At the r²SCAN+U+rVV10 level, V3SBr7 [Cm] shows an effective mass of holes within the layers of 5.6 m0, a mdh* of 4.3 m0, an effective density of states in the valence band at room temperature of 2.2e+20 cm^-3, an energy separation to the next valence band of the same spin of 0.01 eV and an energy separation between the spin-up and spin-down valence-band maxima of 0.57 eV.

According to r²SCAN+rVV10, ZnCaRbBr5 [C2/c] has an energy above the convex hull of 25 meV atom⁻¹, a cohesive energy per atom of 3.26 eV/atom and a calculated density of 3.62 g/cm3.

According to r²SCAN, PtNi3 [Pmmm] has a volume-normalized absorption cross section of a small nanosphere in water (400–700 nm) of 13 μm²/μm³ and a volume-normalized absorption cross section of a small nanosphere in water (700–1350 nm) of 3.2 μm²/μm³.

At the r²SCAN level, Zr4EuCa3O12 [Pm] shows a local magnetic moment on Eu of 6.63 μ_B.

At the HSE level, MnCoO4 [P2/m] shows a calculated Eg^dir of 2.62 eV.

According to r²SCAN, Ga3Y3Si2 [Cmcm] has a Vzz at the Si nucleus of -2.34 ×10²¹ V/m² and an asymmetry parameter of the electric field gradient at Si of 0.64.

According to r²SCAN, CuPO3 [R-3] has a calculated aV (lowest direct gap) of 2.40 eV and a bulk modulus of 17.0 GPa.

At the r²SCAN level, ScKSeS [R3m] shows a cell volume per atom of 24.5 Å³/atom.

According to r²SCAN+rVV10, PtAgTe4 [C2/m] has a hyperbolic window width of 0.00 eV and an absorptive part ε2 of the interband dielectric function averaged from 800 to 2500 nm of 56.

At the r²SCAN+rVV10 level, La3NSe2 [C2/c] shows a per-atom electron population of the occupied Se(4p) states of 4.4 and a centre of gravity of the occupied Se 4p states with respect to the Fermi energy of -4.12 eV.

At the r²SCAN level, TbK3Si2O7 [P6_3/mcm] shows an ab-plane effective electron mass of 0.62 m0 and a c-axis electron effective mass of 0.52 m0.

At the r²SCAN level, CuNi4Co [P4/mmm] shows a spectral reflectance R(λ) at 450 nm of 64 %, a spectral reflectance R(λ) at 550 nm of 66 %, a spectral reflectance R(λ) at 633 nm of 67 % and a spectral reflectance R(λ) at 650 nm of 68 %.

At the r²SCAN+U level, NiSeO2 [P1] shows a bulk-to-shear modulus ratio of 1.86, a longitudinal sound velocity of 4.01 km s⁻¹, a S-wave velocity VS of 2.25 km s⁻¹, an average acoustic velocity of 2.50 km s⁻¹, a θD of 303 K and a minimum lattice thermal conductivity of 0.79 W/(m K).

According to r²SCAN shifted to the HSE06 gap with spin–orbit coupling, PaF5 (protactinium(V) fluoride) [I4/m] has an index of refraction at 589 nm for light polarized perpendicular to the c-axis of 1.61 and a refractive index for 589 nm light polarised parallel to the c-axis of 1.52.

According to r²SCAN, GaIn5Mg [P4/mmm] has an unscreened Drude ħω_p of 7.91 eV, a minimum Drude plasma frequency over polarization directions of 7.73 eV, a lowest plasmon energy ħω_pl of 11.46 eV, a localised surface plasmon Q factor (−ε1/ε2) for 633 nm light of 1.8, a fraction of incident sunlight absorbed by an opaque specimen of 14 % and a daylight transmittance of a 10 nm film of 13 %.

According to r²SCAN, MgHfZr2 [R-3m] has a density of states at the Fermi level of 1.05 per eV per atom.

At the r²SCAN level, Cu2GdO4 [C2/c] shows a Vzz at the Gd nucleus of 3.13 ×10²¹ V/m², an asymmetry parameter of the electric field gradient at Gd of 0.51, a magnitude of the Gd quadrupole coupling constant of 96.2 MHz and a frequency of the uppermost Gd NQR line of 50.2 MHz.

According to r²SCAN, CuIrLa2 [P4/mmm] has an absorptive part ε2 of the interband dielectric function averaged from 800 to 2500 nm of 28.

According to r²SCAN, Zn4Au5Mn [P4/mmm] has a C11 of 140 GPa, a C12 of 128 GPa, a C13 of 128 GPa, a C33 of 143 GPa, a C44 of 54.3 GPa and a C66 of 56.0 GPa.

According to r²SCAN, Hf2AgTeO8 [Cmmm] (remark: elastically unstable) has a C11 of 383 GPa, a C12 of 25.7 GPa, a C13 of 148 GPa, a C22 of 445 GPa, a C23 of 135 GPa and a C33 of 374 GPa.

At the r²SCAN level, Ga7Ag2La3 [R-3m] shows an interband contribution to ε2 at 3 eV of 17 and an interband contribution to ε2 at 5 eV of 6.9.

According to r²SCAN, CoV2Ti [Immm] has an interband contribution to ε2 at 0.5 eV of 40, an interband contribution to ε2 at 0.75 eV of 40, an interband contribution to ε2 at 1 eV of 41, an interband contribution to ε2 at 1.25 eV of 38, an interband contribution to ε2 at 1.5 eV of 37 and an interband contribution to ε2 at 2 eV of 30.

At the r²SCAN level, Bi2In8Ir [P-1] shows a nearest-neighbour bond length d(Ir–In) of 2.72 Å and a nearest-neighbour bond length d(In–Bi) of 3.15 Å.

According to r²SCAN, ordered W0.25Mo0.75Fe2 [P3m1] has a C11 of 362 GPa, a C12 of 132 GPa, a C13 of 126 GPa, a C33 of 370 GPa, a C44 of 102 GPa and a C14 of 0.6 GPa.

At the r²SCAN level, Ruddlesden-Popper Al2Gd2SrO7 shows a G of 114 GPa, an E-modulus of 286 GPa, a Poisson's ratio (μ) of 0.25, a calculated density of 6.96 g/cm3, a bulk modulus of 188 GPa and a universal elastic anisotropy index of 0.28. As measured, it has a shear modulus of 108.9 GPa (polycrystal, sound velocity), a Young's modulus of 257.9 GPa (polycrystal, 95.5% dense, sound velocity), a Poisson's ratio of 0.243 (polycrystal, sound velocity) and a bulk modulus of 174.5 GPa (polycrystal, sound velocity).

At the r²SCAN+rVV10 level, C8H18N2NiO6 [P21] shows an avg. Bader charge (N) of -1.10 e, an avg. Bader charge (H) of 0.22 e, an avg. Bader charge (Ni) of 1.30 e, an avg. Bader charge (C) of 0.58 e and an avg. Bader charge (O) of -1.27 e.

At the r²SCAN+U+rVV10 level, Fe2Cs3Cl9 [P6_3/mmc] shows a bulk modulus of 17 GPa.

At the r²SCAN level, Mo15Cs2S19 [R-3c] shows a density of states at the Fermi level of 0.40 per eV per atom.

At the r²SCAN level, YSrSi3 [Cmcm] shows an unscreened Drude ħω_p of 3.92 eV, a minimum Drude plasma frequency over polarization directions of 2.41 eV, a lowest plasmon energy ħω_pl of 13.78 eV, a localised surface plasmon Q factor (−ε1/ε2) for 633 nm light of 0.37, a fraction of incident sunlight absorbed by an opaque specimen of 41 % and a daylight transmittance of a 10 nm film of 36 %.

According to r²SCAN, GaZnIrCa [Amm2] has a spectral reflectance R(λ) at 450 nm of 55 %, a spectral reflectance R(λ) at 550 nm of 60 %, a spectral reflectance R(λ) at 633 nm of 62 % and a spectral reflectance R(λ) at 650 nm of 62 %.

According to r²SCAN, Sc4Sb2TeSe [P2/m] has a formation energy from the elements of -1.33 eV/atom.

At the GW (G0W0@r²SCAN) level, beta-K2Te2 [P63/mmc] shows a calculated Eg^dir of 2.25 eV, a quasiparticle renormalization factor Z at the VBM of 0.75, a Z_CBM of 0.76, a calculated E_gap with SO coupling of 2.01 eV and a calculated SOC-corrected minimum direct gap of 2.01 eV.